Computed values

With PBEsol, we obtain for Al2BGaN4 in I-4 (-1% isotropic strain within the (001) plane) a lattice constant a of 4.192 Å, a lattice constant c of 8.462 Å, a density of 4.256 g/cm³, a mean distance to the nearest neighbour of 1.720 Å, a shortest distance from B to its first shell of neighbours of 1.612 Å and a longest distance from B to its first shell of neighbours of 1.612 Å.

Calculations on Al2In2N3P in Cm with r2SCAN yield a lattice constant a of 12.73 Å, a lattice constant b of 3.505 Å, a lattice constant c of 6.040 Å, a density of 4.901 g/cm³, a mean distance to the nearest neighbour of 2.020 Å and a β of the conventional cell of 116.3 °.

With r2SCAN, we obtain for Al3As2N in I-4m2 (at 12 GPa) a lattice constant a of 3.645 Å, a lattice constant c of 14.45 Å, a density of 4.233 g/cm³, a mean distance to the nearest neighbour of 2.140 Å, a shortest distance from N to its first shell of neighbours of 1.960 Å and a longest distance from N to its first shell of neighbours of 1.960 Å.

Calculations on Ti5NbC3N3 in P3m1 with r2SCAN yield a lattice constant a of 3.043 Å, a lattice constant c of 14.98 Å, a density of 5.671 g/cm³ and a mean distance to the nearest neighbour of 2.144 Å.

When CSi (R3m) is measured, a = 3.08, c = 52.89 Å (21R). When CSi (α (6H), P63mc) is measured, the density is 3.2 g/cm³. Calculations on 21R-CSi with r2SCAN yield a lattice constant a of 3.079 Å, a lattice constant c of 52.87 Å, a density of 3.222 g/cm³ and a mean distance to the nearest neighbour of 1.885 Å.

With r2SCAN, we obtain for Pd2Tl3 in P-3m1 a lattice constant a of 4.766 Å, a lattice constant c of 5.651 Å, a density of 12.34 g/cm³, a mean distance to the nearest neighbour of 2.820 Å, a shortest distance from Pd to its first shell of neighbours of 2.811 Å and a longest distance from Pd to its first shell of neighbours of 3.159 Å.

With r2SCAN, we obtain for HgMgS2 in R3m (at 3 GPa) a lattice constant a of 4.047 Å, a lattice constant c of 19.62 Å, a density of 5.171 g/cm³, a mean distance to the nearest neighbour of 2.442 Å, a shortest distance from Hg to its first shell of neighbours of 2.520 Å and a longest distance from Hg to its first shell of neighbours of 2.525 Å.

In the lab, unstrained WO3 (P21/c) shows a density of 7.16 g/cm³. In the lab, unstrained WO3 (P4/ncc) shows a = 5.288, c = 7.863 Å (diffraction). Calculations on tetragonal WO3 in P4/ncc (-1.5% uniaxial strain along [110]) with r2SCAN yield a lattice constant a of 5.163 Å, a lattice constant c of 7.982 Å, a density of 7.237 g/cm³, a mean distance to the nearest neighbour of 1.814 Å, a shortest distance from O to its first shell of neighbours of 1.736 Å and a longest distance from O to its first shell of neighbours of 1.898 Å.

Calculations on H2HfSe in R-3m (-2% isotropic strain within the (0001) plane) with HSE06+D3 yield a lattice constant a of 3.387 Å, a lattice constant c of 29.53 Å, a density of 8.813 g/cm³, a mean distance to the nearest neighbour of 2.159 Å, a shortest distance from Se to its first shell of neighbours of 2.620 Å and a longest distance from Se to its first shell of neighbours of 2.823 Å.

With r2SCAN, we obtain for RhRuVZn in F-43m a lattice constant a of 5.961 Å, a density of 10.05 g/cm³ and a mean distance to the nearest neighbour of 2.581 Å.

With r2SCAN, we obtain for L12 CrNi3 a lattice constant a of 3.528 Å, a density of 8.627 g/cm³, a mean distance to the nearest neighbour of 2.494 Å and a mean distance from Cr to its 12 nearest neighbours of 2.494 Å.

With r2SCAN, we obtain for B2NRh2Sr in I4/mmm (at 5 GPa) a lattice constant a of 3.817 Å, a lattice constant c of 10.07 Å, a density of 7.446 g/cm³, a mean distance to the nearest neighbour of 1.896 Å, a shortest distance from Rh to its first shell of neighbours of 2.199 Å and a longest distance from Rh to its first shell of neighbours of 2.199 Å.